Calculated properties

Hg1 Mg1 (P6_3/mmc)
functional: r²SCAN
volume per atom: 21.8 Å^3/atom
experimental value: Hg1 Mg1 (Pm-3m): volume 20.35 Å³/atom (diffraction)

FeCoRuSi (F-43m)
functional: r²SCAN
volume per atom: 11.9 Å^3/atom

Sr7Co2O10 (Imm2)
functional: r²SCAN
volume per atom: 14.9 Å^3/atom

F1 Mn1 O3 Ta1 (Pc)
functional: r2SCAN+U
calculated band-gap energy: 3.37 eV

calcia
functional: HSE
calculated smallest direct gap: 5.73 eV
experimental value: smallest direct gap 6.88 eV (NaCl structure, 2 K, at X)

Cl6 Cs2 Sb1 (C2/m)
functional: r²SCAN
crystal density: 3.45 g/cm³
energy relative to competing phases: 15 meV atom⁻¹
atomization energy per atom: 2.91 eV atom⁻¹

La2 O9 Y4 (C2/m)
functional: r²SCAN
magnetic moment: 0.00 Bohr magnetons per atom

Al2 Mn1 Ni1 O6 (R-3)
functional: r2SCAN+U
remark: the magnetic order is undecided
magnetic moment: 0.00 Bohr magnetons per atom

Ga1 Sc2 Zn1 (Fm-3m)
functional: the RPA on formation and cohesion (on PBEsol's orbitals)
RPA-calculated E_form: -0.54 eV atom⁻¹
atomisation energy per atom within the random phase approximation (RPA): 3.29 eV atom⁻¹

K2 Pd3 Se4 (Fmmm)
functional: a Pourbaix diagram (r2SCAN, with tabulated energies of ions and oxides)
peak proportion of atoms other than oxygen and hydrogen passing into solution or the gas phase in the −0.7 to 0.7 V window at pH 1: 67 %
volume ratio of oxygen-containing solid products to the parent phase at its least stable potential between −0.7 and 0.7 V at pH 1: 0.0
highest energy above the Pourbaix hull at pH 1 for potentials from −0.7 to 0.7 V: 0.50 eV atom⁻¹

Ge2 Li4 Pt1 Zn1 (R3m)
functional: r²SCAN
E_f: -0.50 eV atom⁻¹

BaMgSiS4 (I222)
functional: HSE
calculated band-gap energy: 4.43 eV